Crystal & Space group & Case & Method & Remark & Result & observed \\
\hline
hexagonal Al6CuIr & P-6m2 & at 2.5 GPa & PBE & - & a 4.310 Å; cell length c 7.610 Å; D_calc 5.664 g cm⁻³; nearest-neighbor distance averaged over all atoms 2.489 Å; shortest bond length from Ir to its first coordination sphere 2.488 Å; maximum distance from Ir to its first-shell neighbors 2.820 Å & - \\
Ba2TiVS6 & P-3m1 & - & r2SCAN & doubtful: it includes the strain energy of another functional's geometry & E_f -1.8 eV atom⁻¹ & - \\
HgSO4 & F-43m & - & PBE+D3(BJ) & doubtful & hole effective mass (harmonic mean over directions) 7.025 m_e & - \\
rhombohedral AgLuSeTe & R3m & - & PBE+D3(BJ) & - & D_calc 8.200 g cm⁻³; nearest-neighbor distance averaged over all atoms 2.864 Å; a 4.164 Å; cell length c 19.80 Å; ⟨d⟩ from the Lu site to its 6 NNs 2.909 Å & - \\
orthorhombic ZrHfN & Cmmm & at 8 GPa & MACE-MPA-0 (machine-learned potential) & - & atomic volume 15 Å³/atom & - \\
trigonal AlPN2 & P3m1 & - & LDA & doubtful: it includes the strain energy of another functional's geometry & E_f -0.6 eV atom⁻¹ & - \\
CuCrTe2 & P-4m2 & +1% uniaxial strain along [100] & PBEsol & - & N(E) within ~0.2 eV of EF 0.486 states/eV per atom; spin polarization near the Fermi level 99.59 %; highest spin magnetic moment among all atomic sites 3.150 μ_B; strain energy Es 0.254 meV per atom; uniaxial normal stress (compression negative) 0.351 GPa & - \\
tetragonal Ga2InN2As & I-4m2 & - & PBE+D3(BJ) & - & N(E) within ~0.2 eV of EF 0.129 states/eV per atom & - \\
tetragonal SnPbBa2O6 & P4/mmm & -2.25% biaxial strain in the (001) plane, other dimensions held & PBEsol & - & nearest-neighbor distance averaged over all atoms 2.221 Å; shortest bond length from Sn to its first coordination sphere 2.012 Å; maximum distance from Sn to its first-shell neighbors 2.107 Å & - \\
cubic SnSi3C4 & P-43m & - & r2SCAN & - & atomic volume 12 Å³/atom & - \\
trigonal SnGe2SeTe2 & P3m1 & - & PET-OMAD-S (machine-learned potential) & - & E_f -0.2 eV atom⁻¹ & - \\
RbLiAu2 & P4/mmm & at 8 GPa & r2SCAN & doubtful & average vF 5.622 10⁵ m/s & - \\
Pb4Nb2O9 & P-3m1 & - & PBE & - & conduction-band effective mass 0.67 m_e & - \\
orthorhombic Sb & Cmce & at 2 GPa & vdW-DF-C09 & - & atomic volume 29 Å³/atom & Sb (R-3m) at ambient pressure: volume = 29.99 Å³/atom (78 K, diffraction) \\
WMoS4 & - & sheet, -2% uniaxial strain in its plane, at right angles to a shortest lattice vector & PBE & - & electron affinity χ 4.1 eV & - \\
orthorhombic Ge2ZrTiO6 & Pmm2 & - & MACE-MPA-0 (machine-learned potential) & doubtful: it relaxed to a cell whose proportions differ from the given one's by over 8%; without LO-TO splitting & highest phonon wavenumber at q = 0 (without LO–TO splitting) 815 1/cm & - \\